Within hybrid DFT (HSE06), tetragonal V2Ru3In (P4/mmm) is found to have a lowest optical phonon frequency at Γ (imaginary shown as negative) of 93.27 1/cm.
chalcopyrite ZnSiN2 (10 GPa) was studied in GLLB-SC, where its calculated lowest direct band-gap energy E_dir equals 5.569 eV.
Within DFT (LDA), orthorhombic Cs2MgBrClI2 (Immm) is found to have an average electron effective mass of 0.37 m₀.
orthorhombic LaAuZn2Ge (Imm2) was studied in DFT (PBEsol) (remark: without LO-TO splitting), where its highest phonon wavenumber at q = 0 (without LO–TO splitting) equals 231 1/cm.
trigonal CsRbTeF6 (P3) (biaxially strained by -1% in the (0001) plane) was studied in DFT (r2SCAN), where its V/N equals 18.6 A^3/atom.
Within MACE-MPA-0 (machine-learned potential), ilmenite-type CaSnO3 (uniaxial strain ε = -2% along [11-20]) is found to have a V/N of 13.8 A^3/atom. Experimentally, unstrained CaSnO3 (R-3) has a volume of 13.29 Å³/atom (diffraction).
Within optB88-vdW, monoclinic Zr2GaC (C2/m) is found to have a V/N of 17.0 A^3/atom.
monoclinic ScInN2 (Cm) was studied in mBJ, where its average electron effective mass equals 0.35 m₀.
tetragonal LaVO4 was studied in DFT (r2SCAN), where its cell length a equals 7.462 angstrom, its lattice constant c equals 6.549 angstrom, its ρ_calc equals 4.623 g/cm3, its mean NN distance equals 1.841 angstrom and its mean bond length at the V site for 4-fold coordination equals 1.716 angstrom. Experimentally, it has a = 7.458, c = 6.542 Å (X-ray diffraction).
trigonal TiWCrC3 (P3m1) was studied in optB88-vdW, where its V/N equals 9.9 A^3/atom.
α-quartz SiO2 (+2% biaxial strain parallel to (0001), zero out-of-plane strain) was studied in DFT (r2SCAN), where its mean NN distance equals 1.614 angstrom, its shortest O nearest-neighbour distance equals 1.614 angstrom and its longest O bond length in the first coordination shell equals 1.616 angstrom.
Within PET-MAD-S 1.6 (machine-learned potential), tetragonal RbCl2F (P4/mmm) is found to have a formation energy per atom of -1.55 eV per atom.
Within DFT (r2SCAN), tetragonal HfTiAu2 (P4mm) is found to have a DOS near E_F (about ±0.2 eV) of 0.490 states/eV per atom and an average v_F of 4.601 10⁵ m/s.
trigonal Al4N3P (P3m1) was studied in PET-OMat-S (machine-learned potential), where its lowest optical phonon frequency at Γ (imaginary shown as negative) equals 120.9 1/cm.
Within DFT (LDA), La2AsSe (P4/mmm) is found to have a V/N of 27.5 A^3/atom.
HgZn4SSe4 (I-4m2) was studied in r2SCAN+rVV10, where its V/N equals 23.0 A^3/atom.
orthorhombic BaMgN12 (F222) was studied in HISS, where its calculated bandgap energy equals 5.00 eV.
Within EAM (force field), tetragonal Pd3Au (I4/mmm) is found to have a lowest optical phonon frequency at Γ (imaginary shown as negative) of 113.8 1/cm.
Mn2CoRu3Sn2 (Fmmm) was studied in DFT (r2SCAN), where its mean bond length at the Ru site for 14-fold coordination equals 2.854 angstrom.
Within DFT (PBEsol), pyrite-type CdO2 is found to have a formation energy per atom of -0.57 eV per atom.
tetragonal Ti4Ni4In2SbP (I-4) was studied in DFT (PBEsol) (remark: doubtful), where its m_h* (harmonic average over directions) equals 0.734 m₀.
rhombohedral PdAu2Zn2 (R-3m) (6 GPa) was studied in DFT (PBEsol), where its DOS near E_F (about ±0.2 eV) equals 0.219 states/eV per atom.
Within hybrid DFT (HSE06), monoclinic ZrSnSi2CGe3 (Cm) is found to have a formation energy per atom of 0.22 eV per atom.
Within hybrid DFT (HSE06), tetragonal LaCu2P2 (I4/mmm) is found to have a DOS near E_F (about ±0.2 eV) of 0.276 states/eV per atom.